| crystal | symmetry | system | theory | remark | result | experiment |
|---|---|---|---|---|---|---|
| Nb3MoS8 | Pmm2 | -1% uniaxial strain parallel to [001] | rev-vdW-DF2 | - | ΔE vs. the undeformed cell 1.163 meV per atom; applied uniaxial stress (σ > 0 for tension) -1.662 GPa | - |
| GaAlPAs | P3m1 | (0001)-plane biaxial strain: +0.5% | PET-OMat-S (machine-learned potential) | - | ΔE vs. the undeformed cell 0.574 meV per atom; average in-plane stress (tensile positive) 0.821 GPa | - |
| 3R-MoSSe | R3m | - | optB88-vdW | - | volume 19.7 Å³/atom | - |
| BaSrV2S6 | P-6m2 | - | RPBE | - | net magnetic moment μ 0.15 Bohr magnetons per atom | - |
| beta-SnS | Cmcm | (100)-plane biaxial strain: -1% | PBEsol | - | volume 22.7 Å³/atom | unstrained SnS (Pnma): volume = 24.19 Å³/atom (diffraction) |
| MnV2O6 | C2/m | keeping the CoV2O6 lattice | PBEsol | - | avg. NN distance r_NN 1.734 Å; mean distance between the manganese site and the 6 closest atoms 2.036 Å | - |
| beta-quartz SiO2 | - | -0.5% uniaxial strain parallel to [0001] | PBE | - | theoretical E_g^dir 5.774 eV | unstrained SiO2 (P42/mnm): optical gap = 8.75 eV (single crystal, 290 K, optical absorption threshold) |
| ordered Ge1.5Si1.5N4 | C2 | -0.5% uniaxial strain parallel to [100] | PBE | - | volume 10.6 Å³/atom | - |
| Al4Te2SeS | P3m1 | - | PET-MAD-S 1.6+D3(BJ) (machine-learned potential) | - | bulk elastic modulus 28 GPa | - |
| Na2MnTiF8 | I-4 | - | r2SCAN | - | maximum spin magnetic moment on a single atom 4.570 μB | - |
| fluorite-type CoSi2 | - | (001)-plane biaxial strain: +1.2% | CHGNet 0.3.0 (machine-learned potential) | - | volume 12.9 Å³/atom | unstrained CoSi2 (Fm-3m): volume = 12.87 Å³/atom (diffraction) |
| Pd2Si | P6_3/mmc | - | PBE | - | formation energy -0.50 eV per atom | Pd2Si (P-62m): formation enthalpy = -240.2 kJ/mol |
| ordered Sn0.5Ge0.5S | Pmn2_1 | - | r²SCAN+rVV10 | doubtful: it includes the strain energy of another functional's geometry | formation energy -0.44 eV per atom | - |
| BaSrHf2O6 | P4/mmm | P = 12 GPa | LDA | - | lattice constant a 4.018 Å; unit-cell parameter c 8.034 Å; density ρ 8.680 g/cm³; avg. NN distance r_NN 2.166 Å; mean distance between the hafnium site and the 6 closest atoms 2.009 Å | - |
| CsRbSnBr6 | F-43m | on the lattice of CsRbSnI6 | optB88-vdW | - | theoretical band gap E_g 1.16 eV | - |
| HfZr2SiO8 | Pmm2 | - | PBE | without LO-TO splitting | highest-frequency Γ mode without LO–TO splitting 704 1/cm | - |
| TiSiC2 | P3m1 | - | PBE | doubtful | m_h* (harmonic average over directions) 1.921 m_0 | - |
| Fe2PtNi | Pmm2 | (010)-plane biaxial strain: -1% | PBEsol | - | volume 12.0 Å³/atom | - |
| Sb2O2Te | R3m | - | PBE | doubtful | m_h* (harmonic average over directions) 0.197 m_0 | - |
| Ga5AlN5Sb | Cm | - | SevenNet-l3i5 (machine-learned potential) | - | volume 14.8 Å³/atom | - |
| VMoAs2 | P-6m2 | - | PBE | - | formation energy -0.11 eV per atom | - |
| Fe2P | Fm-3m | keeping the Ir2P lattice | PW91 | - | DOS within ~0.2 eV of E_F 1.473 states/eV per atom; mean Fermi speed 2.198 10⁵ m/s; spin polarisation of the electronic states near the Fermi level -74.18 %; maximum spin magnetic moment on a single atom 1.370 μB | unstrained Fe2P (P-62m): ordered moment = 2.2 μB (for Fe, the largest, at the site with five P neighbours, by neutron diffraction) |
| InGaPBi | P3m1 | - | MACE-MPA-0 (machine-learned potential) | - | formation energy -0.01 eV per atom | - |
| GaN | - | (0001)-plane biaxial strain: +1.5% | GW (G0W0 from PBE) | - | theoretical E_g^dir 2.887 eV | unstrained GaN (wurtzite, P63mc): band gap = 3.4 eV (optical) |